{"compound": "monoclinic Ba2LaIrO6", "space_group": "No. 12", "system": "-1% (001) biaxial strain", "method": "r2SCAN meta-GGA", "density of states within about 0.2 eV of the Fermi level [states/eV per atom]": 0.348, "spin polarisation near the Fermi level [%]": -100, "largest spin moment on one atom [μB]": 1.198, "energy relative to the unstrained cell [meV/atom]": 1.586, "mean in-plane stress, positive in tension [GPa]": -1.482}
{"compound": "hexagonal U2Fe3Al", "space_group": "No. 194", "method": "r2SCAN meta-GGA", "remark": "doubtful", "volume [Å³ per atom]": 16}
{"compound": "triclinic Ba4Cu2Au", "space_group": "No. 2", "system": "P-1 configuration", "method": "DFT (PBEsol)", "density of states within about 0.4 eV of the Fermi level [states/eV per atom]": 0.824, "energy relative to the C2/m order [meV/atom]": -12.88}
{"compound": "C4H5IN2O", "space_group": "P-1", "system": "-1.5% biaxial strain in the (010) plane", "method": "HSE06+D3", "volume [Å³ per atom]": 12, "expt.": "unstrained C4H5IN2O (P-1): volume = 12.42 Å³/atom (296 K, diffraction)"}
{"compound": "tetragonal NiHg8", "space_group": "No. 139", "system": "lattice parameters set to NiAu8 values", "method": "DFT (PBEsol)", "density of states within about 0.2 eV of the Fermi level [states/eV per atom]": 0.379}
{"compound": "hexagonal V4SnC2Se", "space_group": "No. 187", "method": "r2SCAN meta-GGA", "theoretical band gap [eV]": 0.0}
{"compound": "In4Cd3", "space_group": "R-3m", "system": "at 4.5 GPa", "method": "revTPSS", "remark": "doubtful", "density of states within about 0.2 eV of the Fermi level [states/eV per atom]": 0.399}
{"compound": "K2NiF4-type Ca2GeO4", "space_group": "I4/mmm", "system": "+1.5% uniaxial strain along [110], other dimensions held", "method": "rigid-ion Morse (force field)", "energy relative to the unstrained cell [meV/atom]": 2.323, "uniaxial stress, positive in tension [GPa]": 4.140}
{"compound": "tetragonal Ba2SH2", "space_group": "No. 139", "method": "r2SCAN meta-GGA", "median energy of the optical transitions [eV]": 6.398}
{"compound": "monoclinic TiMnO4", "space_group": "No. 14", "system": "+1% (001) biaxial strain", "method": "HSE06 hybrid DFT", "net moment [μB per atom]": 0.0}
{"compound": "tetragonal SrEuAg4Sn4", "space_group": "No. 99", "method": "DFT (PBEsol)", "spin polarisation near the Fermi level [%]": 52.43, "largest spin moment on one atom [μB]": 6.560}
{"compound": "rhombohedral caesium oxide (Cs2O)", "space_group": "No. 166", "method": "HISS+SOC", "volume [Å³ per atom]": 37}
{"compound": "HfZrGe2O8", "space_group": "P-42m", "method": "DFT (PBEsol)", "energy of formation [eV per atom]": -2.5}
{"compound": "KCNS", "space_group": "Pbcm", "system": "+1% uniaxial strain along [100]", "method": "DFT-LDA", "theoretical smallest direct gap [eV]": 3.907}
{"compound": "orthorhombic In2Au4BiSb", "space_group": "No. 38", "method": "DFT (PBEsol)", "volume [Å³ per atom]": 22}
{"compound": "tetragonal CoPt4", "space_group": "No. 139", "system": "AFM, alternating (101) planes", "method": "r2SCAN-L", "net moment [μB per atom]": 0.0}
{"compound": "orthorhombic Ta2Zn3Al3", "space_group": "No. 47", "method": "PET-OMat-S (machine-learned potential)", "remark": "without LO-TO splitting", "top optical phonon [cm⁻¹]": 334}
{"compound": "tetragonal Y2W", "space_group": "No. 139", "system": "at 4 GPa", "method": "SevenNet-0 (machine-learned potential)", "remark": "without LO-TO splitting", "top optical phonon [cm⁻¹]": 179}
{"compound": "monoclinic C7H6Cl4N2O2", "space_group": "No. 9", "system": "at 8 GPa", "method": "rVV10", "remark": "doubtful: two programs disagree under rVV10", "hole mass (harmonic mean over directions) [m_e]": 4.919}
{"compound": "tetragonal Pd2AuIn", "space_group": "No. 123", "method": "HSE06 hybrid DFT", "energy of formation [eV per atom]": -0.6}
{"compound": "monoclinic ZrNiSi3", "space_group": "No. 10", "method": "MACE-MPA-0 (machine-learned potential)", "volume [Å³ per atom]": 15}
{"compound": "In6N3P2As", "space_group": "Pmm2", "method": "vdW-DF-C09", "density of states within about 0.4 eV of the Fermi level [states/eV per atom]": 0.210}
{"compound": "Ga3Al4As4Sb3", "space_group": "R3m", "method": "MACE-MPA-0 (machine-learned potential)", "energy of formation [eV per atom]": -0.3}
{"compound": "cubic SrSiS3", "space_group": "No. 221", "method": "DFT (PBEsol)", "energy of formation [eV per atom]": -1.0}
{"compound": "D022 VPd3", "method": "r2SCAN meta-GGA", "energy of formation [eV per atom]": -0.3}
{"compound": "cubic ordered ZrRhSb0.25As0.75", "space_group": "No. 215", "system": "under uniaxial strain of -2.25% in the [001] direction", "method": "OFR2", "hole mass (harmonic mean over directions) [m_e]": 0.365}
{"compound": "tetragonal MgCo4Ga3", "space_group": "No. 123", "method": "rVV10", "theoretical band gap [eV]": 0.0}
{"compound": "rhombohedral LiNCO", "space_group": "No. 160", "method": "HSE06 hybrid DFT", "remark": "doubtful", "hole mass (harmonic mean over directions) [m_e]": 1.918}
{"compound": "monoclinic silver tantalate (AgTaO3)", "space_group": "No. 12", "system": "at 1.5 GPa", "method": "DFT (PBEsol)", "volume [Å³ per atom]": 13, "expt.": "AgTaO3 (R3c) at ambient pressure: volume = 12.10 Å³/atom (diffraction)"}
{"compound": "tetragonal Fe5Co2Pd", "space_group": "No. 119", "system": "+1% (001) biaxial strain", "method": "r2SCAN meta-GGA", "net moment [μB per atom]": 2.2}
{"compound": "rhombohedral LaY4", "space_group": "No. 166", "method": "HSE06 hybrid DFT", "lowest optical phonon at the zone centre (negative if imaginary) [cm⁻¹]": 36.39}
{"compound": "rhombohedral Pb3ZnS2Se2", "space_group": "No. 160", "method": "PET-MAD-S 1.6 (machine-learned potential)", "volume [Å³ per atom]": 26}